1. cuprite Cu2O, -1.2% biaxial strain in the (001) plane: LDA hole mass (harmonic mean over directions) 0.319 m_e, energy relative to the unstrained cell 0.482 meV/atom, mean in-plane stress, positive in tension -0.487 GPa [experiment: unstrained Cu2O (Pn-3m): hole mass = 0.58 m_e (cyclotron resonance)]
2. Al4CuAu (space group Cccm), +2.4% uniaxial strain along [100]: MACE-MPA-0 (machine-learned potential) volume 16 Å³ per atom
3. Ge2As2Te5 (space group P-3m1), P-3m1 order with 0% unlike pairs: rVV10 energy of formation 0.0 eV per atom
4. Mo3NbC2N2 (space group Pm): BLYP volume 11 Å³ per atom
5. tetragonal TiPbO3 (space group P4mm), -0.75% uniaxial strain along [001]: PBE (remark: without LO-TO splitting) top optical phonon 747 cm⁻¹ [experiment: unstrained TiPbO3 (tetragonal perovskite, P4mm): highest zone-centre phonon = 626.8 cm⁻¹ (ceramic, 300 K, unpolarised Raman)]
6. TiWO4 (space group Cmmm): RPBE computed band gap 0.0 eV
7. ZnBe3S2Te2 (space group R3m): PBE shear modulus (Hill average) 41.02 GPa, Young's modulus (Hill average) 101.8 GPa, elastic constant C11 124.1 GPa, elastic constant C12 39.16 GPa, elastic constant C13 30.46 GPa
8. CrMnSi2 (space group P21), +2% uniaxial strain along [010]: SevenNet-l3i5 (machine-learned potential) volume 12 Å³ per atom
9. TiHf2C3 (space group P-3m1), +1.5% biaxial strain in the (0001) plane, other dimensions held: PBE mean distance to the nearest neighbour 2.289 Å, shortest distance from Ti to its first shell of neighbours 2.255 Å, longest distance from Ti to its first shell of neighbours 2.255 Å
10. CSiO4 (space group F-43m): LDA lowest optical phonon at the zone centre (negative if imaginary) -227.5 cm⁻¹
11. VCoSe4 (space group Cmmm), at 5 GPa: PET-MAD-S 1.6 (machine-learned potential) volume 18 Å³ per atom
12. cubic perovskite CsCaF3 (space group Pm-3m), +3% biaxial strain in the (001) plane: PBE density 3.793 g/cm³, mean distance to the nearest neighbour 2.501 Å, shortest distance from F to its first shell of neighbours 2.259 Å, longest distance from F to its first shell of neighbours 2.360 Å, strain normal to the (001) plane -1.434 %
13. Sr2BiNbO6 (space group I4/m): PBE computed smallest direct gap 2.105 eV
14. hexagonal MoTe2, +1.5% biaxial strain in the (0001) plane: optB88-vdW hole mass (harmonic mean over directions) 1.190 m_e, energy relative to the unstrained cell 5.809 meV/atom, mean in-plane stress, positive in tension 2.085 GPa
15. Pt2Li (space group Fd-3m): PBE bulk modulus 137 GPa
16. ordered AlSb0.25P0.25As0.5 (space group Pm), -2% biaxial strain in the (001) plane: HSE06@PBE computed band gap 1.0 eV